## CsSrBr2Cl (space group Cmcm)
r2SCAN with spin-orbit coupling results
spin splitting at the valence edge in r2SCAN: 0.000 meV
Rashba coefficient of the valence edge in r2SCAN: 0.00 eV Å
spin splitting at the conduction edge in r2SCAN: 0.000 meV
Rashba coefficient of the conduction edge in r2SCAN: 0.00 eV Å
valley splitting of the valence edge in r2SCAN: 0.000 meV

## KCuNiF6 (space group F-43m, No. 216)
r2SCAN+U results
volume: 13 Å³/atom

## MgCuP (space group F-43m)
DFT (r2SCAN) results
energy of formation: -0.5 eV/atom

## YAuGe (space group P63/mmc)
DFT (PBE) results
energy of formation: -0.8 eV/atom

## copper tungsten sulfide (Cu2WS4) (space group I-42m, No. 121)
hybrid DFT (HSE06) results
calculated band gap: 2.5 eV
experiment: optical gap 2.1 eV (roughly, at an unstated temperature, by diffuse reflectance, on a powder)

## LuPtAl (space group Pnma, No. 62)
DFT (r2SCAN) results
density: 11.75 g/cm³
energy above competing phases: -84 meV/atom
cohesive energy: 5.79 eV/atom
states at Fermi level: 0.39 per eV per atom

## tin(IV) fluoride (SnF4) (space group I4/mmm, No. 139)
r2SCAN+rVV10 results
shear modulus: 45 GPa
Young's modulus: 108 GPa

## SrCuSb2 (space group P4/nmm)
DFT (r2SCAN) results
net moment: 0.0 μB/atom

## ScNiPb (space group P-62m)
DFT (r2SCAN) results
volume: 18 Å³/atom

## Cr2S2BrCl (space group Pmm2, No. 25)
r2SCAN+rVV10 fit to orders, mean field results
mean-field Curie temperature by the fit to orders: 323 K

## RbAlSiO4 (space group P6_3, No. 173)
DFT (PBE) results
energy of formation: -2.8 eV/atom

## CsNaAu2 (space group P4/mmm)
DFT (r2SCAN) results
net moment: 0.0 μB/atom